Simulation summary

We ran GGA-PBEsol on Ru3Ir in Imm2 and found that its calculated energy gap is 0.00 eV.

When the (001) surface of AgO in I41/a (6.9 Å film) is calculated with GGA-PBE (remark: doubtful: it includes the strain energy of another functional's geometry), the surface energy σ is 0.62 J m⁻².

When a freestanding sheet of ordered In₀.₅Al₀.₂₅Ga₀.₂₅Se₀.₅Te₀.₅ in Pm, monoclinic (2-layer slab) is calculated with r2SCAN+D3(BJ), the effective mass of electrons is 0.23 m0.

When the (11-20) surface of GaAlNP in P3m1 (3.5 Å film) is calculated with r2SCAN meta-GGA (remark: doubtful: it includes the strain energy of another functional's geometry), the surface energy σ is 0.46 J m⁻².

We ran GGA-PBE on neutral antisite In on the Na sublattice in NaInOS in Pmm2, orthorhombic (relative to the pure elements, supercell of 32 atoms) and found that its defect formation enthalpy ΔHf is 1.55 eV.

We ran r2SCAN meta-GGA on ordered W₀.₅Mo₀.₅PI in Pmc2₁, orthorhombic and found that its calculated energy gap is 0.00 eV.

When ordered Ga₀.₆Al₀.₄As₀.₂Sb₀.₈ in Imm2, orthorhombic is calculated with PET-OMAD-S (machine-learned potential) (remark: without LO-TO splitting), the top zone-centre optical mode is 336 cm⁻¹.

We ran DFT-LDA on ordered Hf₀.₅Zr₀.₂₅Ti₀.₂₅O₂ in P4̄2m, tetragonal (remark: doubtful: it includes the strain energy of another functional's geometry) and found that its ΔHf is -3.73 eV/atom.

When a freestanding sheet of BiSbTe₃ in R3m, rhombohedral (3-layer slab) is calculated with PBE+D3(BJ), the energy of cleavage is 0.47 J m⁻².

We ran PBE+D3(BJ) on ordered Zr₀.₅Ti₀.₅Cl₃ in P3̄1m, trigonal and found that its a-axis lattice constant is 6.266 angstrom and its unit cell dimension c is 5.878 angstrom.

When ZrGeSi₄N₈ in Pm, monoclinic is calculated with PET-OMat-S (machine-learned potential), the highest Γ-point phonon frequency of the simulation cell is 1037 cm⁻¹.

When the lanthanum iron aluminum oxide La₂FeAlO₆ in R3̄, rhombohedral is calculated with GGA-PBE (remark: not the ground state), the magnetic moment is 0.50 μB/atom.

We ran DFT-LDA on the (11-20) surface of CdZnO2 in P3m1 (10.1 Å film) and found that its electron affinity (EA) is 5.49 eV.

When the (110) surface plane of NbP (niobium monophosphide) in I4₁md, tetragonal (7.1 Å slab) is calculated with GGA-PBE, the surface energy σ is 2.19 J m⁻².

When Tl4Se3S in Fmm2 is calculated with GGA-PBEsol, the atomic volume is 27.1 A^3/atom.

As measured, Cu (Fm-3m) has a mean surface energy of 1.67 J/m². When the (0001) surface of 4H-Cu in P63/mmc (10.3 Å film) is calculated with GGA-PBEsol, the surface energy σ is 1.61 J m⁻².

We ran PET-OMAD-S (machine-learned potential) on Al4PSb3 in Pmm2 and found that its ΔHf is -0.20 eV/atom.

When In incorporated on the Ge sublattice in cubic cobalt monogermanide (site fraction 1/16) is calculated with DFT-LDA (remark: doubtful: it includes the strain energy of another functional's geometry), the substitutional energy is 1.01 eV.

We ran r2SCAN meta-GGA on As incorporated on the Te sublattice (site 1 of 2) in Cd₃SeTe₂ in P31m, trigonal (25% As-doped) and found that its a-axis lattice constant is 7.681 angstrom, its unit cell dimension c is 7.452 angstrom, its mean dopant-site bond length (CN = 4) is 2.598 angstrom and its volumetric strain based on volume per atom is -4.060 %.

When the (11-20) surface of SrMn2As2 in P-3m1 (5.9 Å film) is calculated with GGA-PBEsol (remark: not the ground state), the mean distance to the closest neighbouring atom is 2.495 angstrom, the slab thickness between the outermost nuclei is 4.470 angstrom and the minimum nearest-neighbour distance is 2.350 angstrom.

We ran PBE+D3(BJ) on a neutral vacant S site (site 1 of 3) in ordered W₀.₂₅Mo₀.₇₅S₀.₇₅Se₁.₂₅ in P3m1, trigonal (36-atom simulation cell) and found that its average outward displacement of the defect's nearest neighbors is 0.008 angstrom and its maximum host-atom displacement is 0.092 angstrom.

We ran r2SCAN meta-GGA on a neutral vacant S site (site 4 of 6) in cadmium zinc sulfide Cd₅ZnS₆ in P3m1, trigonal (relative to the pure elements, supercell of 48 atoms) and found that its defect formation enthalpy ΔHf is 3.44 eV.

We ran GGA-PBE on B27 titanium monosilicide(010) surface (7.3 Å slab) and found that its WF is 3.95 eV.

When orthorhombic iridium monosilicide(100) surface (8.4 Å slab) is calculated with DFT-LDA, the calculated energy gap is 0.00 eV.

We ran r2SCAN meta-GGA on Hg incorporated on the Al sublattice in ordered In₀.₅Al₀.₅P₀.₅As₀.₅ in Pmm2, orthorhombic (site fraction 1/8) and found that its calculated max. energy gap near EF is 1.403 eV and its calculated E_LUMO − E_HOMO is 0.000 eV.

When ordered Hf₀.₅Ti₀.₅NiSn(110) surface in Pmn2₁, orthorhombic (7.6 Å slab) is calculated with WC, the WF is 3.78 eV.

We ran r2SCAN+rVV10 on a neutral vacant O site in Zr₂N₂O in P2₁/m, monoclinic (40-atom simulation cell) and found that its calculated max. energy gap near EF is 0.971 eV and its calculated E_LUMO − E_HOMO is 0.000 eV.

We ran rVV10 on Ga incorporated on the Zn sublattice (site 2 of 2) in magnesium mercury zinc oxide MgHg₃Zn₂O₆ in P3m1, trigonal (site fraction 1/6) and found that its a-axis lattice constant is 3.394 angstrom, its unit cell dimension c is 18.02 angstrom, its mean dopant-site bond length (CN = 4) is 1.925 angstrom and its volumetric strain based on volume per atom is -0.104 %.

We ran SevenNet-l3i5+D3(BJ) (machine-learned potential) on a neutral native O interstitial in gallium aluminum oxide GaAlO₃ in R3̄, rhombohedral (relative to the pure elements, supercell of 40 atoms) and found that its defect formation enthalpy ΔHf is 2.94 eV.

In the lab, Na3SbO4 (P2/c) shows a = 5.795, b = 6.595, c = 5.418 Å (diffraction, on the paper's own axes). We ran r2SCAN meta-GGA on Na₃SbO₄ (trisodium antimonate) in P2/c, monoclinic and found that its a-axis lattice constant is 5.764 angstrom, its b lattice parameter is 6.558 angstrom, its unit cell dimension c is 5.420 angstrom and its angle β between the conventional lattice vectors a and c is 109.4 degrees.

When a neutral vacant Sn site in ordered Sn₀.₅Ge₀.₅ in Pmma, orthorhombic (32-atom cell, Ge-rich growth conditions) is calculated with GGA-PBEsol (remark: doubtful: it includes the strain energy of another functional's geometry), the defect formation enthalpy ΔHf is 1.53 eV.

We ran PBE+D3(BJ) on a neutral vacant Sb site in AlSb (aluminium antimonide) (32-atom simulation cell) (remark: doubtful) and found that its total magnetization of the cell is 0.333 μB and its largest local magnetic moment (spin contribution) is 0.051 μB.